Computed values

Task: estimate the PBEsol result for Bi₂Ge₂O₇ (Fd-3m, No. 227) (+2.4% [001] uniaxial strain).
Answer: atomic volume 12.1 Å³/atom

Q: What does PET-OMat-S (machine-learned potential) give for RuZrTaN₂ (R3m, No. 160)?
A: The atomic volume is 12.5 Å³/atom.

Task: estimate the PET-OMAD-S (machine-learned potential) result for Sn₃Pb₃C₄Ge₂ (Pmm2, No. 25).
Answer: atomic volume 20.8 Å³/atom

Q: What does SevenNet-0 (machine-learned potential) give for IrCo₂PdGa₄ (C2, No. 5)?
A: The atomic volume is 13.5 Å³/atom.

Task: estimate the r²SCAN result for K₂PdHg₂Cl₈ (C2/m, No. 12).
Answer: atomic volume 27.0 Å³/atom

Q: What does r²SCAN give for SrCaPd₂O₆ (Amm2, No. 38)?
A: The atomic volume is 11.8 Å³/atom.

Task: estimate the HSE06+D3(BJ) result for α-tetrathiafulvalene (C6H4S4) (P21/c).
Answer: atomic volume 13.4 Å³/atom
Experimentally, it has a volume of 14.38 Å³/atom (290 K, diffraction).

Task: estimate the r²SCAN result for CrW₃C₂N₂ (P-6m2, No. 187).
Answer: atomic volume 9.9 Å³/atom